## Hf2CoCuSn2 [P3m1]
r²SCAN results
unscreened plasma frequency: 1.03 eV
root-mean-square Fermi velocity: 2.52 ×10⁵ m/s
ρ·λ: 162 ×10⁻¹⁶ Ω m²
plasma frequency along the direction where it is lowest: 0.62 eV
Drude plasma energy (maximum over directions): 1.18 eV
electrical resistivity times electron mean free path (ρ·λ) for transport along the best axis: 135 ×10⁻¹⁶ Ω m²

## Ti2NbMo3 [Imma]
r²SCAN results
unscreened plasma frequency: 5.95 eV
root-mean-square Fermi velocity: 3.81 ×10⁵ m/s
ρ·λ: 5.97 ×10⁻¹⁶ Ω m²
plasma frequency along the direction where it is lowest: 5.29 eV
Drude plasma energy (maximum over directions): 6.81 eV
electrical resistivity times electron mean free path (ρ·λ) for transport along the best axis: 4.80 ×10⁻¹⁶ Ω m²

## Ti [Cmcm]
r²SCAN results
unscreened plasma frequency: 3.12 eV
root-mean-square Fermi velocity: 2.55 ×10⁵ m/s
ρ·λ: 14.1 ×10⁻¹⁶ Ω m²
plasma frequency along the direction where it is lowest: 2.94 eV
Drude plasma energy (maximum over directions): 3.25 eV
electrical resistivity times electron mean free path (ρ·λ) for transport along the best axis: 12.5 ×10⁻¹⁶ Ω m²
measured: Ti (P63/mmc): plasma energy = 2.52 eV (Drude fit by eye to infrared optical constants)

## BaSrMgZn [P4mm]
r²SCAN results
unscreened plasma frequency: 3.48 eV
root-mean-square Fermi velocity: 4.85 ×10⁵ m/s
ρ·λ: 21.2 ×10⁻¹⁶ Ω m²
plasma frequency along the direction where it is lowest: 2.63 eV
Drude plasma energy (maximum over directions): 3.84 eV
electrical resistivity times electron mean free path (ρ·λ) for transport along the best axis: 18.3 ×10⁻¹⁶ Ω m²

## D03 YMg3
r²SCAN results
unscreened plasma frequency: 4.66 eV
root-mean-square Fermi velocity: 6.78 ×10⁵ m/s
ρ·λ: 15.5 ×10⁻¹⁶ Ω m²

## V3Mn2Rh [P4/mmm]
r²SCAN results
unscreened plasma frequency: 4.36 eV
root-mean-square Fermi velocity: 4.06 ×10⁵ m/s
ρ·λ: 12.0 ×10⁻¹⁶ Ω m²
plasma frequency along the direction where it is lowest: 4.20 eV
Drude plasma energy (maximum over directions): 4.66 eV
electrical resistivity times electron mean free path (ρ·λ) for transport along the best axis: 11.8 ×10⁻¹⁶ Ω m²

## Zr2Sn [P4/nmm]
r²SCAN results
unscreened plasma frequency: 2.80 eV
root-mean-square Fermi velocity: 3.48 ×10⁵ m/s
ρ·λ: 23.5 ×10⁻¹⁶ Ω m²
plasma frequency along the direction where it is lowest: 2.23 eV
Drude plasma energy (maximum over directions): 3.05 eV
electrical resistivity times electron mean free path (ρ·λ) for transport along the best axis: 20.0 ×10⁻¹⁶ Ω m²

## Nd3Cu4Sn4 [Immm]
r²SCAN results
unscreened plasma frequency: 2.99 eV
root-mean-square Fermi velocity: 6.13 ×10⁵ m/s
ρ·λ: 35.4 ×10⁻¹⁶ Ω m²
plasma frequency along the direction where it is lowest: 2.44 eV
Drude plasma energy (maximum over directions): 3.66 eV
electrical resistivity times electron mean free path (ρ·λ) for transport along the best axis: 24.6 ×10⁻¹⁶ Ω m²